Compound, Symmetry, System, Functional, Remark, Result, experiment
AgAuCuSn, P3m1, "(11-20) surface, 4.2 Å film", rev-vdW-DF2, doubtful: it includes the strain energy of another functional's geometry, specific surface energy 0.84 J/m², -
Au7Al3, P63mc, "cadmium-for-aluminum substitution, substitution level 1/12", DFT-PBEsol, -, density of states within about 0.4 eV of the Fermi energy 0.281 states/eV per atom, -
(100)-oriented WMo2O6 surface, P42/mnm, film thickness 9.8 Å, HSE03, -, WF 6.30 eV, -
(11-20)-oriented MnFeCoNi surface, P3m1, film thickness 4.9 Å, DFT-HSE06, -, net magnetization 2.41 Bohr magnetons per atom, -
(11-20)-oriented Ba2AuP surface, R3m, film thickness 9.1 Å, DFT-r2SCAN, -, ionization energy 2.78 eV, -
(001)-oriented ZrPtPd2 surface, Cmcm, film thickness 4.6 Å, DFT-PBEsol, -, specific surface energy 1.86 J/m², -
CuInTe2, I-42d, "cadmium-for-indium substitution, substitution level 1/8", DFT-HSE06, -, calculated widest DOS gap near the Fermi level E_F 0.967 eV; calculated HOMO-LUMO gap 0.000 eV, undoped CuInTe2 (I-42d): band gap = 0.95 eV
ordered Ta1.5Nb0.5Ru, Amm2, -, optB86b-vdW, -, mixing energy relative to Ta2Ru and Nb2Ru in the I4/mmm structure -1.581 meV per atom, -
Y5CN4, R-3m, -, DFT (LDA), -, density of states within about 0.4 eV of the Fermi energy 0.256 states/eV per atom, -
(100)-oriented MnFe8 surface, I4/mmm, film thickness 8.4 Å, WC, doubtful: it includes the strain energy of another functional's geometry, specific surface energy 3.11 J/m², -
Sc2CoGa, -, "slab model of the (110) surface, with a thickness of about 9 Å", DFT-HSE06, not the ground state, density of states within about 0.2 eV of the Fermi energy 0.259 states/eV per atom; spin polarization near the Fermi level -21.21 %; largest single-site spin moment (m_max) 1.797 μB, -
Sc2PSe, Pmmn, -, HSEsol, -, density of states within about 0.4 eV of the Fermi energy 0.298 states/eV per atom, -
FePt8, I4/mmm, -, MACE-MPA-0 (machine-learned potential), -, min. optical phonon freq. at Γ (imag. as negative) 77.93 cm⁻¹, -
HfZrCoSi2, I-4m2, -, DFT-PBEsol, doubtful: it relaxed to a cell whose proportions differ from the given one's by over 8%, atomic volume 16.2 A^3/atom, -
Ni2Cu3Al3, P-62m, -, DFT-PBEsol, -, ΔE_f -0.36 eV atom⁻¹, -
(10-10)-oriented Hf6Sb2As surface, P-62m, film thickness 19.4 Å, r2SCAN+SOC, -, calculated energy band gap 0.00 eV, -